{"formula": "cubic TcTa", "sg": "Pm-3m, #221", "case": "electron carriers", "xc": "r2SCAN+SOC", "remark": "The undoped crystal's own electrons and holes change the coefficient by 10 μV/K or more up to 10²¹ per cm³ at 300 K, up to 10²¹ at 600 K and up to 10²¹ at 900 K, and the second set's often at heavier doping and lower temperature too. Those values, of which some even have their sign reversed, hang on the overlap, and on giving electrons and holes the same relaxation time. HSE06 gives these bands no gap", "thermopower S with 1e+18 carriers/cm³ at 900 K [uV/K]": 9, "thermopower S with 1e+19 carriers/cm³ at 900 K [uV/K]": 9, "thermopower S with 1e+20 carriers/cm³ at 900 K [uV/K]": 8, "thermopower S with 1e+21 carriers/cm³ at 900 K [uV/K]": 7}
{"formula": "orthorhombic Au2SrSiS4", "sg": "I222, #23", "xc": "r2SCAN+rVV10", "E_above_hull [meV per atom]": 54, "cohesive energy [eV atom⁻¹]": 4.25, "density [g cm⁻³]": 5.75, "formation enthalpy with spin-orbit coupling [eV atom⁻¹]": -0.907}
{"formula": "tetragonal C24H20BRb", "sg": "I-42m, #121", "xc": "r²SCAN", "no": 1.656, "n (E ∥ c)": 1.640}
{"formula": "clinohedrite (CaZnSiO4·H2O)", "case": "temperature: 300 K", "xc": "r²SCAN", "median heat-carrier MFP [nm]": 42, "median vg of heat-carrying phonons [km/s]": 3.4, "median lifetime of heat-carrying phonons [ps]": 10}
{"formula": "tetragonal Hf3Sr4O10", "sg": "I4/mmm, #139", "xc": "r²SCAN", "electronic dielectric constant": 3.94, "index of refraction": 1.98, "birefringence δ": 0.006, "normal-incidence reflectivity from ε∞": 0.109, "electronic polarisability [Å³ per formula unit]": 29.1, "largest ωLO among the polar modes [cm-1]": 754}
{"formula": "tetragonal Mo3Nb2Ta", "sg": "P4/mmm, #123", "xc": "PBEsol+SOC", "ħω_p [eV]": 7.9, "rms Fermi velocity [×10⁶ m/s]": 0.84, "electron–phonon coupling-weighted log-average phonon energy ħω_log [meV]": 21, "coupling-weighted RMS phonon energy [meV]": 23, "EPC constant λ × second moment of the phonon energy ⟨ω²⟩ [meV²]": 140, "median phonon energy weighted by α²F(ω)/ω [meV]": 23}
{"formula": "monoclinic GaFeLa2O6", "sg": "P21/c, #14", "xc": "r2SCAN+U", "atomic volume [A^3/atom]": 12.1}
{"formula": "monoclinic MnPSe3", "sg": "C2/m, #12", "case": "temperature: 300 K", "xc": "r2SCAN+rVV10", "κph [W m⁻¹ K⁻¹]": 3.6, "isotopically pure lattice thermal conductivity [W m⁻¹ K⁻¹]": 3.6, "lattice thermal conductivity including grain-boundary scattering (100 nm grains) [W m⁻¹ K⁻¹]": 2.3, "lattice contribution to the thermal diffusivity [mm²/s]": 2.2, "isochoric heat capacity per unit volume [MJ/(m³ K)]": 1.61, "heat-capacity-weighted anharmonic phonon linewidth as a percentage of frequency": 1.6, "experiment": "MnPSe3 (R-3): thermal conductivity 7 W/(m K) (single crystal, in the basal plane, 295 K, steady-state heater and two thermocouples)"}
{"formula": "monoclinic ordered BaTe0.5Se2.5", "sg": "Cm, #8", "xc": "r2SCAN+SOC", "remark": "The undoped crystal's own electrons and holes change the coefficient by 10 μV/K or more up to 10¹⁸ per cm³ at 600 K and up to 10¹⁹ at 900 K, and the second set's often at heavier doping and lower temperature too. Those values, of which some even have their sign reversed, hang on the gap, and on giving electrons and holes the same relaxation time. r2SCAN usually makes a gap too narrow. HSE06 gives these bands a gap of 0.99 eV", "σ/τ (undoped, best-conducting axis, 300 K) [×10¹⁸ per Ω m s]": 3e-05, "σ/τ (undoped, best-conducting axis, 600 K) [×10¹⁸ per Ω m s]": 0.036, "σ/τ (undoped, best-conducting axis, 900 K) [×10¹⁸ per Ω m s]": 0.50, "undoped conductivity-to-relaxation-time ratio in the second most conductive principal direction at 300 K [×10¹⁸ per Ω m s]": 2e-05, "undoped conductivity-to-relaxation-time ratio in the second most conductive principal direction at 600 K [×10¹⁸ per Ω m s]": 0.029, "undoped conductivity-to-relaxation-time ratio in the second most conductive principal direction at 900 K [×10¹⁸ per Ω m s]": 0.45}
{"formula": "defect chalcopyrite Al2CdSe4", "sg": "I-4, #82", "xc": "r2SCAN+rVV10 and r2SCAN", "elastic modulus c16 [GPa]": -1.5}
{"formula": "orthorhombic Ni2BaGe", "sg": "Pmmn, #59", "xc": "r²SCAN", "average frequency weighted by the Ba partial VDOS [cm-1]": 75, "average frequency weighted by the Ni partial VDOS [cm-1]": 174, "average frequency weighted by the Ge partial VDOS [cm-1]": 168}
{"formula": "hexagonal Ru3W", "sg": "P63/mmc, #194", "xc": "r²SCAN", "resistivity temperature coefficient α at 300 K [% per K]": 0.36, "electrical resistivity at 77 K [micro-ohm cm]": 4.2, "resistivity of a 8 nm nanowire along the most favorable of the three axes at 300 K [micro-ohm cm]": 25, "current-weighted electron mean free path at 300 K [nm]": 3.5, "Drude relaxation time at 300 K [fs]": 5.4, "electronic thermal conductivity LσT at 300 K (Wiedemann–Franz) [W m⁻¹ K⁻¹]": 26}
{"formula": "tetragonal CuAgBa2S2F2", "sg": "P-4m2, #115", "xc": "r²SCAN", "remark": "has imaginary modes", "electronic dielectric constant": 4.83, "index of refraction": 2.20, "birefringence δ": 0.278, "normal-incidence reflectivity from ε∞": 0.140, "electronic polarisability [Å³ per formula unit]": 21.6, "largest ωLO among the polar modes [cm-1]": 361}
{"formula": "tetragonal PdCs2I2Br4", "sg": "I4/mmm, #139", "case": "electron carriers", "xc": "r2SCAN+SOC", "remark": "The undoped crystal's own electrons and holes change the coefficient by 10 μV/K or more up to 10¹⁸ per cm³ at 600 K and up to 10¹⁹ at 900 K, and the second set's often at heavier doping and lower temperature too. Those values hang on the gap, and on giving electrons and holes the same relaxation time. r2SCAN usually makes a gap too narrow. HSE06 gives these bands a gap of 1.02 eV", "thermopower S with 1e+18 carriers/cm³ at 900 K [uV/K]": -318, "thermopower S with 1e+19 carriers/cm³ at 900 K [uV/K]": -337, "thermopower S with 1e+20 carriers/cm³ at 900 K [uV/K]": -225, "thermopower S with 1e+21 carriers/cm³ at 900 K [uV/K]": -57}
{"formula": "spinel Mg2SiO4", "xc": "r²SCAN", "electronic dielectric constant": 2.90, "ε_ion": 4.64, "index of refraction": 1.70, "birefringence δ": 0.000, "normal-incidence reflectivity from ε∞": 0.068, "electronic polarisability [Å³ per formula unit]": 6.06, "experiment": "Mg2SiO4 (forsterite, Pnma): size of the birefringence 0.035 (at 589 nm, gamma minus alpha); Mg2SiO4 (olivine): refractive index 1.651 (at 589 nm, mean index)"}
{"formula": "MgNiO2", "sg": "I41/amd", "xc": "r2SCAN+U and HSE06", "ν of the strongest IR band [cm-1]": 408, "IIR of the strongest band [km/mol]": 1518, "total intensity of the IR-active modes [km/mol]": 2286, "largest ωLO among the polar modes [cm-1]": 666}